First-principles data

| formula | symmetry | system | method | remark | V/N [Å³ per atom] | measured |
|---|---|---|---|---|---|---|
| LaNiSnH2 | P63/mmc, hexagonal | -3% uniaxial strain parallel to [0001] | PET-OMat-S (machine-learned potential) | - | 14.5 | - |
| FeCoPt | Imm2, orthorhombic | +1% uniaxial strain parallel to [010] | CHGNet 0.3.0 (machine-learned potential) | doubtful: it relaxed to a cell whose proportions differ from the given one's by over 8% | 12.9 | - |
| ordered Si0.5Sn0.5 | P-3m1, trigonal | - | PBEsol | - | 26.5 | - |
| Ti3Mo3Al2C4 | P-3m1, trigonal | - | PBEsol | - | 12.3 | - |
| V4B6O15 | R3, rhombohedral | - | PBE+U | - | 11.7 | - |
| KLaTi2O6 | Pmm2 | +2.4% uniaxial strain along [001] | PET-OMAD-S (machine-learned potential) | - | 12.2 | - |
| NaAgClBr | R3m, rhombohedral | - | PBE | - | 24.4 | - |
| spinel ZnCr2S4 | Fd-3m | - | MACE-MPA-0 (machine-learned potential) | - | 18.2 | volume 17.72 Å³/atom (diffraction) |
| RuCoNi | P21/m | +1.5% biaxial strain in the (100) plane | PBEsol | - | 11.7 | - |
| TaP | P-6m2 | - | rSCAN | - | 15.8 | - |
| CoSbO4 | I-4m2, tetragonal | - | PBE | - | 12.0 | - |
| CaNi4PbSi2 | P-6m2, hexagonal | - | SevenNet-0 (machine-learned potential) | - | 16.4 | - |
| AlB5N3As3 | Cm, monoclinic | - | PBEsol | - | 10.4 | - |
| potassium tungstate | C2/m, monoclinic | biaxial ε∥ = +0.8%, (001) plane | PBEsol | - | 18.4 | unstrained K2WO4 (C2/m): volume 18.36 Å³/atom (diffraction) |
| V5B2Si | I4/mcm | +2% biaxial strain in the (001) plane | r2SCAN | - | 11.4 | unstrained V5B2Si (I4/mcm): volume 11.38 Å³/atom (diffraction) |
| LuScAl2O6 | R32, rhombohedral | - | SevenNet-0 (machine-learned potential) | - | 9.9 | - |
| NiPtAsI | P3m1 | at 4 GPa | MACE-MPA-0 (machine-learned potential) | doubtful: it relaxed to a cell whose proportions differ from the given one's by over 8% | 19.1 | - |
| ordered Si0.5Ge0.5 | Cm, monoclinic | +3% uniaxial strain parallel to [100] | LDA | - | 21.3 | - |
| CoAgTe4 | P2/m, monoclinic | - | rev-vdW-DF2 | - | 24.8 | - |
| A15 V3Pd | - | - | PET-MAD-S 1.6 (machine-learned potential) | - | 13.6 | volume 14.07 Å³/atom (diffraction) |
| PdNiSi | F-43m, cubic | - | LDA | - | 13.7 | - |
| TiPtSi | Pnma, orthorhombic | - | PBE | - | 15.0 | - |
| Fe3CoPtNi | P4mm, tetragonal | - | PBEsol | - | 11.8 | - |
| AuCu3O8 | Amm2, orthorhombic | under 8 GPa pressure | LDA | - | 9.0 | - |
| Ru5Cu3 | Im-3m | - | PBEsol | - | 12.9 | - |
| ordered In0.5Ga0.5S | P63mc, hexagonal | biaxial ε∥ = +3%, (0001) plane | PET-MAD-S 1.6+D3(BJ) (machine-learned potential) | - | 24.8 | - |
| ZrTi3Se8 | P-4m2 | - | PBEsol | - | 22.4 | - |
| Zr2Ni | I4/mcm, tetragonal | - | PET-MAD-S 1.6 (machine-learned potential) | - | 18.5 | volume 18.47 Å³/atom (diffraction) |
| BiPSe4 | Cmcm, orthorhombic | - | PET-OMat-S (machine-learned potential) | - | 32.5 | - |
| ScBiAl2O6 | I-42m, tetragonal | under 2.5 GPa pressure | SevenNet-0 (machine-learned potential) | - | 10.1 | - |
| YHf2Zr | Pmm2, orthorhombic | +3.6% uniaxial strain parallel to [001] | PET-MAD-S 1.6 (machine-learned potential) | - | 25.1 | - |
| SnReSe2Te2 | Pm, monoclinic | under 4.5 GPa pressure | r2SCAN+rVV10 | - | 23.5 | - |